Computed values

intermetallic YMnCo$_{4}$ [F$\bar{4}$3m, #216], iron on the manganese site, 1 out of 4 by rev-vdW-DF2 → near-Fermi-level density of states (DOS, window half-width ≈ 0.4 eV) 1.157 states/eV per atom, spin polarization around the Fermi energy -63.46 %, total magnetic moment per cell 36.42 μ_B, maximum local spin moment 3.610 μ_B
In5Ga3N8 [Pm] by HSE06 → lattice parameter a 5.916 Å, unit cell dimension b 3.393 Å, unit cell dimension c 11.02 Å
Ba$_{2}$SrB$_{2}$O$_{6}$ [C2/m, #12], neutral barium vacancy defect, 33-atom supercell, referenced to the pure elements by r2SCAN+D4 (remark: doubtful: it includes the strain energy of another functional's geometry) → ΔE$_{f}$ 8.7 eV
intermetallic La$_{3}$Ag$_{5}$Zn$_{6}$ [C2/m, #12], neutral zinc vacancy defect (6-fold site), 28-atom supercell, referenced to the pure elements by SevenNet-0 (machine-learned potential) → ΔE$_{f}$ 0.8 eV
La8SnSb3Te4 [R-3m], neutral Te vacancy (site 1 of 2), 32-atom cell, from the pure elements by MS1 (remark: doubtful: it includes the strain energy of another functional's geometry) → ΔE$_{f}$ 4.2 eV
rhodium manganese telluride (RhMn$_{3}$Te$_{8}$), neutral manganese vacancy defect in a sheet, supercell of 36 atoms by HISS (remark: doubtful: this k-mesh is coarse for a metal) → work function φ 5.1 eV
scandium telluride (ScTe$_{2}$) [Immm, #71] by PBEsol → volume 26 Å3/atom
RbCa2Cl5 [Immm], (100) surface, 10.5 Å film by PBEsol → EA 2.0 eV
manganese cobalt germanide (MnCoGe) [Pnma, #62] by HSEsol → magnetization M 1.4 μB/atom; vs observed: saturation moment per atom 1.29 μB (polycrystal, 2 K, magnetometry to 7 T)
intermetallic Ca$_{3}$Pt$_{4}$Ga$_{2}$(010) surface [C2/m, #12], 8.5 Å thick film by TM → calculated energy band gap 0.0 eV
Sn$_{3}$Sb$_{2}$Se$_{6}$ [P$\bar{3}$1m, #162] by PET-MAD-S 1.6 (machine-learned potential) → lowest zone-center optical phonon frequency (negative if imaginary) -60.58 1/cm
Sr$_{3}$AsClBr$_{2}$ [P4/mmm, #123], neutral antisite chlorine on the bromine sublattice, supercell of 28 atoms by HSE06 → calculated widest gap in the density of states around E$_{F}$ 2.325 eV, calculated E$_{gap}$ (HOMO-LUMO) 2.325 eV